{"formula": "CaPb3Ge2O8", "sg": "C2, No. 5", "case": "uniaxial strain ε = -0.5% along [010]", "xc": "DFT-PBEsol", "remark": "doubtful", "harmonic average of the effective mass of holes over crystal directions [m_0]": 1.279}
{"formula": "YTaO4", "sg": "Cmc2_1, No. 36", "measured": "YTaO4 (P2/c): Young's modulus 182 GPa (film, nanoindentation)", "xc": "DFT (r2SCAN)", "harmonic average of the effective mass of holes over crystal directions [m_0]": 2.110, "Voigt–Reuss–Hill shear modulus [GPa]": 74.99, "Hill-averaged Young's modulus [GPa]": 186.2, "Voigt-Reuss-Hill Poisson ratio ν_VRH": 0.241, "isotropic aggregate V_P [km/s]": 5.596}
{"formula": "Au2ZnSiSe4", "sg": "Pmn2_1, No. 31", "case": "uniaxial strain ε = -3% along [001]", "xc": "DFT (r2SCAN)", "remark": "doubtful", "harmonic average of the effective mass of holes over crystal directions [m_0]": 0.634}
{"formula": "Na2BaSrB2O6", "sg": "Cm", "case": "+2% biaxial strain in the (100) plane", "xc": "hybrid DFT (HSE06)", "remark": "doubtful: two programs disagree under PBEsol", "harmonic average of the effective mass of holes over crystal directions [m_0]": 2.358}